Simulation summary

Formula  Symmetry  System  experiment  Method  V/N [Å³ per atom]
K$_2$TlCl$_3$  Immm, No. 71  -  -  DFT-r2SCAN  31.9
ordered Cs$_{0.5}$Na$_{0.5}$GeF$_3$  Pm, No. 6  -  -  DFT-HSE06  24.7
LaK₂RbBr₆  R3  (0001) plane strained biaxially by +0.5%  -  N12  42.5
ScCo$_3$B$_2$  P6/mmm, No. 191  -  volume 10.23 Å³/atom (diffraction)  vdW-DF-cx  10.0